DFT results

Task: estimate the DFT (PBEsol) result for SrPtO3 (space group Imma) (remark: doubtful: the gap is so narrow that the bands may be inverted).
Answer: hole conductivity effective mass (directional harmonic mean) 1.691 m_0

Experiment gives SnO2 (P42/mnm) a highest zone-centre phonon of 779.2 cm⁻¹ (rutile, powder, Raman).
Task: estimate the DFT (PBEsol) result for rutile SnO$_2$ (space group P4$_2$/mnm, no. 136) (remark: without LO-TO splitting).
Answer: highest optical phonon frequency at Γ 733 cm^-1

Task: estimate the DFT-LDA result for tetragonal Hf$_2$MoRu (space group P4/mmm, no. 123).
Answer: DOS near E$_F$ (about ±0.2 eV) 0.793 states/eV per atom and average electron speed at the Fermi level 5.155 10⁵ m/s

Q: What does MACE-MPA-0 (machine-learned potential) give for tetragonal ZrGaAl$_2$ (space group I4/mmm, no. 139)?
A: The V/N is 17.2 Å³/atom.

Task: estimate the DFT (PBEsol) result for monoclinic SnSb$_2$O$_6$ (space group C2/c, no. 15).
Answer: V/N 12.8 Å³/atom

Q: What does optPBE-vdW give for tetragonal TiAlCu$_2$ (space group P4/nmm, no. 129)?
A: The heat of formation is -0.20 eV/atom.

Task: estimate the rigid-ion Morse (force field) result for gamma-Ni$_2$SiO$_4$ (biaxial ε$_∥$ = +1.5%, (111) plane).
Answer: lowest ω$_{opt}$(Γ) (< 0 if imaginary) 150.1 cm^-1

Q: What does LAK give for tetragonal AlB$_2$N$_3$ (space group I-4m2, no. 119) (biaxial ε$_∥$ = +1.5%, (110) plane)?
A: The energy relative to the unstrained structure is 5.729 meV per atom and the average of the two in-plane principal stresses (tension taken as positive) is 8.868 GPa.

Q: What does PET-OMat-S (machine-learned potential) give for orthorhombic ZnGa$_2$SiN$_4$ (space group Pmm2, no. 25)?
A: The V/N is 11.3 Å³/atom.

Q: What does AM05 give for orthorhombic MnLi$_5$ (space group Cmmm, no. 65) (remark: not the ground state)?
A: The DOS near E$_F$ (about ±0.2 eV) is 0.726 states/eV per atom, the spin polarisation near the Fermi level is -38.17 % and the highest spin moment of any atom is 4.185 μ_B.

Task: estimate the optPBE-vdW result for cubic MgTi$_2$Ir (space group Fm-3m, no. 225).
Answer: heat of formation -0.37 eV/atom

Q: What does DFT (PBEsol) give for HfTa5N6 (space group P-6m2)?
A: The V/N is 10.6 Å³/atom.

Q: What does DFT (PBEsol) give for rhombohedral PbB$_2$HfS$_6$ (space group R-3, no. 148)?
A: The lowest ω$_{opt}$(Γ) (< 0 if imaginary) is 33.23 cm^-1, the average high-frequency dielectric constant is 8.934 and the direction-averaged n(0) is 2.989.

Q: What does WC give for trigonal Ba$_2$MgO$_3$ (space group P-3m1, no. 164)?
A: The theoretical bandgap is 2.02 eV.

Q: What does HSE06 hybrid DFT give for trigonal In$_2$Se (space group P-3m1, no. 164)?
A: The V/N is 28.1 Å³/atom.

Task: estimate the DFT (PBEsol) result for FrPtF6 (space group R-3m).
Answer: heat of formation -1.76 eV/atom